DFT results

At the HSE06 hybrid DFT level, the PdAu$_2$Zn$_2$(10$\bar{1}$1) surface (R$\bar{3}$m) (10.8 Å film) (remark: doubtful: it includes the strain energy of another functional's geometry) shows a surface energy of 1.2 J/m2.

At the DFT (PBEsol) level, the SrCa$_4$Ag$_2$(001) surface (P2$_1$/m) (8.2 Å film) shows a surface energy of 0.5 J/m2.

At the PET-OMAD-S (machine-learned potential) level, CdSn$_4$Te$_5$ (I4/m) shows a volume of 30 Å³/atom.

According to r2SCAN meta-GGA, Na$_3$Ca$_3$AlSb$_4$ (P6$_3$mc) has a lattice constant a of 10.03 Å and a lattice constant c of 7.608 Å. In experiments on it, a = 10.012, c = 7.604 Å (200 K, diffraction).

According to HSE06 hybrid DFT, Lu substituting for Mg (4-fold site) in Mg3BN3 (P63/mmc) (1 in 24) has a calculated widest gap near the Fermi level of 1.891 eV and a calculated gap between filled and empty levels of 0.000 eV.

According to BEEF-vdW, an Au$_{\mathrm{Ni}}$ center (10-fold site) in CoNi$_3$GeSi$_3$ (Pmm2) (1 in 12) has a density of states within about 0.4 eV of the Fermi level of 0.236 states/eV per atom.

According to DFT-LDA, the ordered Sc$_{0.25}$In$_{0.25}$Ga$_{0.5}$N(010) surface (C2/m) (6.3 Å film) has a calculated band gap of 0.3 eV.

At the r2SCAN+SOC level, a Ge$_{\mathrm{C}}$ center (next to 3 Hf and 3 Ti) in Hf$_5$Ti$_2$C$_3$N$_4$ (R3m) (11.1% Ge) (remark: doubtful: the average over energy may be far from the value at the Fermi level itself, and can even change the other way) shows a density of states within about 0.4 eV of the Fermi level of 0.269 states/eV per atom.

According to HSE06 hybrid DFT, Co substituting for Ir (next to 6 Al, 4 Ir, 2 Ru and 2 Ti) in Ti2Ru3Ir3Al4 (Imm2) (1 in 6) has a density of states within about 0.4 eV of the Fermi level of 0.181 states/eV per atom.

According to EAM (force field), TaAgPt$_3$ (Cm) has a bulk modulus of 173 GPa.

According to PET-OMAD-S (machine-learned potential), the ordered Ba$_{0.5}$Ca$_{0.5}$ZnGe(11$\bar{2}$0) surface (P$\bar{3}$m1) (8.7 Å film) has a surface energy of 0.8 J/m2.

According to DFT (PBEsol), ordered Sr$_{0.5}$Ca$_{0.5}$LaAgTe$_3$ (Pm) has a formation energy of -1.2 eV/atom.

At the r2SCAN meta-GGA level, a neutral K vacancy in KInH (R-3m) (24-atom cell, from the pure elements) shows a formation energy of 1.1 eV.

According to r2SCAN meta-GGA, the Mn$_2$Fe$_2$Co(10$\bar{1}$1) surface (R$\bar{3}$m) (8.4 Å film) (remark: doubtful: the cell isn't fully relaxed) has a density of states within about 0.2 eV of the Fermi level of 0.820 states/eV per atom, a spin polarisation near the Fermi level of -26.69 % and a largest spin moment on one atom of 3.788 μB.

At the r2SCAN meta-GGA level, SrCoGe$_2$ (R$\bar{3}$m) shows a magnetic moment of 0.2 μB/atom.

At the PBEsol+DMFT level, a substitutional vanadium impurity at the Cr site in BaCrS$_3$ (P6$_3$/mmc) (1 in 6) shows a largest lasting moment of a d shell in the paramagnet of 2.201 μB and a largest instantaneous moment of a d shell of 2.673 μB.

At the DFT (PBEsol) level, ordered Cs$_{2.5}$K$_{0.5}$H$_2$F (C2/m) (remark: doubtful) shows an electron effective mass of 0.70 m_e.

According to HSE06 hybrid DFT, a Cu$_{\mathrm{Ru}}$ center in Ba$_3$CaRu$_2$O$_9$ (P$\bar{3}$m1) (16.7% Cu) has a spin polarisation near the Fermi level of 96.04 %, a net spin moment of the cell of 3 μB and a largest spin moment on one atom of 1.699 μB.

At the MACE-MPA-0+D3(BJ) (machine-learned potential) level, a V$_{\mathrm{Te}}$[0] center in ZnTe (P$\bar{3}$m1) (36-atom cell, Zn-rich) shows a formation energy of 1.7 eV.

At the HSE06 hybrid DFT level, the (110) surface of Sc5Cu4Al (P4/mmm) (9.1 Å film) (remark: doubtful: it includes the strain energy of another functional's geometry) shows a surface energy of 1.4 J/m2.

According to DFT (PBEsol), a Rh$_{\mathrm{Ga}}$[0] center in RhPt$_2$Ga$_2$ (P$\bar{3}$m1) (45-atom cell) has a density of states within about 0.4 eV of the Fermi level of 0.404 states/eV per atom.

According to DFT (PBEsol), SrZnGa (P63/mmc) (remark: doubtful: it relaxed to a cell whose proportions differ from the given one's by over 8%) has a density of states within about 0.2 eV of the Fermi level of 0.703 states/eV per atom, a shear modulus (Hill average) of 19.83 GPa, a Young's modulus (Hill average) of 50.43 GPa, an elastic constant C11 of 95.17 GPa, an elastic constant C12 of 24.85 GPa and an elastic constant C13 of 35.95 GPa.

At the r2SCAN+D3(BJ)-ATM level, a neutral O vacancy (site 7 of 8) in CdZnO2 (Cm) (32-atom cell) shows a calculated widest gap near the Fermi level of 0.790 eV and a calculated gap between filled and empty levels of 0.790 eV.

At the HSE06 hybrid DFT level, the Na$_2$HgF$_4$(001) surface (C2/m) (10.2 Å film) shows an ionization potential of 7.8 eV.

According to HSEsol, the Rb$_2$TeAt$_6$(101) surface (I4/m) (6.7 Å film) has a calculated smallest direct gap of 2.104 eV.

At the r2SCAN+D3(BJ)-ATM level, the Ca$_2$ZrO$_4$(010) surface (Pbam) (14.7 Å film) shows an electron affinity of 1.2 eV.

At the HSE06 hybrid DFT level, the Ti$_2$TaW$_2$Mo$_4$(100) surface (C2/m) (12.7 Å film) shows a calculated band gap of 0.0 eV.

According to optB88-vdW, the HfGe(001) surface (Fm$\bar{3}$m) (10.7 Å film) has a density of states within about 0.2 eV of the Fermi level of 0.231 states/eV per atom.

At the r2SCAN meta-GGA level, TaRh$_4$ (I4/mmm) shows a density of states within about 0.4 eV of the Fermi level of 1.051 states/eV per atom, a shear modulus (Hill average) of 124.2 GPa, a Young's modulus (Hill average) of 321.7 GPa, an elastic constant C11 of 456.0 GPa, an elastic constant C12 of 130.4 GPa and an elastic constant C13 of 191.4 GPa.

At the HSE12 level, GaGeSb (P$\bar{3}$m1) shows a density of states within about 0.4 eV of the Fermi level of 0.044 states/eV per atom.

At the DFT (PBEsol) level, Zn$_2$SnSe$_4$ (P$\bar{4}$2m) shows an electron effective mass of 0.09 m_e.

According to PET-OMat-S (machine-learned potential), the MgHfZn$_2$(110) surface (Fm$\bar{3}$m) (9.1 Å film) has a surface energy of 1.1 J/m2.